First-principles data

Ag2SrTe2 (space group C2/c, monoclinic) | r²SCAN+SOC | calculated lowest direct bandgap: 1.443 eV
carbon dioxide-III | HISS | calculated lowest direct bandgap: 9.777 eV | reciprocal of the direction-averaged inverse hole effective mass: 2.880 m₀
C4H10F4GeS2 (space group P2_1/c, monoclinic) | HISS | calculated lowest direct bandgap: 6.573 eV
α-zinc phosphide, (001) biaxial strain, ε = -3% | evGW0@r²SCAN | calculated lowest direct bandgap: 0.806 eV [lab value: unstrained Zn3P2 (P42/nmc): band gap 1.5 eV]
layered perovskite strontium pyroniobate (space group Cmc2_1, orthorhombic), -2% axial strain in the [100] direction | PBEsol | calculated lowest direct bandgap: 2.956 eV [lab value: unstrained Sr2Nb2O7 (layered perovskite, Cmc21): band gap 3.9 eV]
TiCu2BaS4 (space group I222, orthorhombic) | AM05 | calculated lowest direct bandgap: 0.736 eV
TaCuF6 (space group P4_2/mcm, tetragonal) | PBEsol+U | calculated lowest direct bandgap: 2.622 eV
Sc2Se2S (space group R3m, rhombohedral) | rev-vdW-DF2 | calculated lowest direct bandgap: 1.892 eV
Pb9Sb8S21 (space group C2/c), +1.12% shear strain between [100] and [010] | DD-RSH-CAM | calculated lowest direct bandgap: 2.296 eV [lab value: unstrained Pb9Sb8S21 (C2/c): band gap 1.5 eV (powder, diffuse reflectance absorption edge)]
Li3AgAl4O8 (space group R-3m) | HSE06 | calculated lowest direct bandgap: 5.585 eV | reciprocal of the direction-averaged inverse hole effective mass: 1.491 m₀
AlGa7Te3Se5 (space group P3m1, trigonal) | LDA | calculated lowest direct bandgap: 0.475 eV
C4F12O5Sb2 (space group C2/c), at 3 GPa | DD-PBE0 | calculated lowest direct bandgap: 8.986 eV
LaAgSeSO8 (space group P3m1), +2.4% biaxial strain in the (0001) plane | HSE06 | calculated lowest direct bandgap: 4.917 eV | E_strained − E_unstrained: 4.292 meV per atom | mean in-plane stress (negative in compression): 1.946 GPa
Na2HCl (space group P4/mmm, tetragonal) | r²SCANh | calculated lowest direct bandgap: 5.087 eV | median energy of optical transitions: 8.989 eV
C5H3ClN2O2 (space group P1, triclinic) | CAM-B3LYP | calculated lowest direct bandgap: 6.853 eV
C2H6Hg2O6S2 (space group C2/c), at 6 GPa | DD-RSH-CAM | calculated lowest direct bandgap: 5.598 eV